Computed values

SnGeO4 (I-4m2), -3% biaxial strain in the (100) plane by DFT-PBEsol → bulk modulus B 188 GPa
Ni-Cu-Al compound NiCuAl2 (P4/mmm) by DFT (LDA) → bulk modulus B 174 GPa
D022 TaGa3, on the lattice of TaAl3 by PET-OMat-S (machine-learned potential) → bulk modulus B 126 GPa
Ag-Al compound AgAl3 (P4/mmm) by PET-OMAD-S (machine-learned potential) → bulk modulus B 90 GPa
ordered Hf0.5Ti0.25Zr0.25N (I-4m2) by DFT-PBEsol → bulk modulus B 278 GPa
LaY3S4 (Pm-3m) by DFT-PBEsol → bulk modulus B 99 GPa
antiperovskite Ca3NBi (Pm-3m) by DFT-PBEsol → bulk modulus B 59 GPa
B4AsN3 (P-43m) by DFT-PBEsol → bulk modulus B 270 GPa
scheelite-type CaMoO4 (I41/a) by DFT-PBEsol → bulk modulus B 82 GPa [experimental value: bulk modulus = 82 GPa (high-pressure X-ray diffraction)]
Ag-Cu-Al compound AgCuAl (F-43m) by PET-OMat-S (machine-learned potential) → bulk modulus B 86 GPa
InBPSb (P3m1) by PET-MAD-S 1.6 (machine-learned potential) → bulk modulus B 76 GPa
cubic SrF2 (Fm-3m) by DFT (LDA) → bulk modulus B 85 GPa [experimental value: bulk modulus = 74 GPa]
perovskite KZnF3 (Pm-3m) by DFT (LDA) → bulk modulus B 97 GPa [experimental value: bulk modulus = 79.97 GPa (cubic perovskite, 295 K, adiabatic, from single-crystal elastic constants, ultrasonic pulse)]
calcite-type ZnCO3, at 10 GPa by PET-OMAD-S (machine-learned potential) → bulk modulus B 178 GPa [experimental value: ZnCO3 (R-3c) at ambient pressure: bulk modulus = 124 GPa (compression equation of state)]
Mo-Ag compound Mo3Ag (Pm-3m) by DFT (LDA) → bulk modulus B 260 GPa
ordered YSe0.75S0.25 (Pm-3m) by DFT-PBEsol → bulk modulus B 92 GPa